Simulation summary

crystal	symmetry	theory	result	experimental value
magnesium orthosilicate (Mg2SiO4)	P-3m1, trigonal	hybrid DFT (HSE06)	calculated smallest direct gap 6.67 eV; calculated band gap with SOC 6.67 eV	Mg2SiO4 (forsterite, olivine, Pnma): band gap 8.8 eV (approximate)
ordered Sb2Se1.5S1.5	P2_1/m, monoclinic	hybrid DFT (HSE06)	calculated smallest direct gap 1.64 eV; calculated band gap with SOC 1.48 eV; calculated SOC-corrected minimum direct gap 1.59 eV	Sb2Se1.5S1.5 (alloy, Pnma): band gap 1.33 eV (nanostructure, optical absorption)